Crystal & Symmetry & Case & Method & Bulk modulus [GPa] & measured \\
\hline
Cd$_2$Ti$_4$N$_3$ & R$\bar{3}$m & - & r2SCAN & 162 & - \\
ScB$_2$C$_2$ & Pbam & - & PBE & 191 & - \\
WMoB4 & P-6m2 & - & r2SCAN & 324 & - \\
NbBi$_2$ & C2/m & - & r2SCAN & 83 & - \\
LiEuAs & Pnma & - & r2SCAN & 43 & - \\
TiMnSn4 & P4/nbm & - & r2SCAN & 65 & - \\
MnCoNi$_2$B$_4$ & Pmm2 & - & r2SCAN & 265 & - \\
delta-Ni$_5$Ga$_3$ & - & - & PBE & 165 & - \\
LuNiBe$_2$Si & I4mm & - & r2SCAN & 119 & - \\
NaAuTe$_4$ & P2$_1$/c & - & r²SCAN+rVV10 & 29 & - \\
GdMgBC$_2$ & C2/m & - & r2SCAN & 103 & - \\
Mn$_2$TaSi & Fm$\bar{3}$m & - & PBE & 241 & - \\
NaAlGe & P4/nmm & - & r2SCAN & 42 & - \\
KLaS$_2$ & R$\bar{3}$m & - & r2SCAN & 40 & - \\
Th$_2$Co$_2$Al & C2/c & - & r2SCAN & 106 & - \\
RbU$_2$O$_6$ & Pmc2$_1$ & - & r2SCAN & 58 & - \\
W$_2$CrB$_6$ & Cmcm & - & r2SCAN & 305 & - \\
AgZr$_3$Te$_6$ & R$\bar{3}$ & - & r²SCAN+rVV10 & 42 & - \\
RuBe$_2$ & P$\bar{6}$2m & spin-paired calculation & r2SCAN & 209 & - \\
Zr$_4$NiCu & I422 & - & r2SCAN & 118 & - \\
AlB2-type ZrB$_2$ & - & - & PBE & 239 & bulk modulus = 215 GPa (AlB2 type) \\
Heusler Co$_2$MnSi & - & - & r2SCAN & 238 & - \\
ScAu$_2$Si$_2$ & I4/mmm & - & r2SCAN & 130 & - \\
CrB$_4$ & Immm & - & r2SCAN & 287 & CrB4 (Pnnm): bulk modulus = 230 GPa (powder, high-pressure X-ray diffraction) \\
stibioclaudetite (SbAsO$_3$) & - & - & r²SCAN+rVV10 & 24 & - \\
Nb$_2$B$_3$ & Cmcm & - & r2SCAN & 288 & - \\
FeNiB$_2$ & Pmc2$_1$ & - & r2SCAN & 234 & - \\
Sr$_3$MgTa$_2$O$_9$ & P$\bar{3}$m1 & - & r2SCAN & 155 & - \\
TaFeGe & Amm2 & - & r2SCAN & 190 & - \\
K3B6O10Cl & R3m & - & r2SCAN & 57 & - \\
Yb$_7$Pb$_3$H$_2$ & I4/mmm & - & r2SCAN & 41 & - \\
LaCo2Ni2B4 & P-4 & - & PBE & 192 & - \\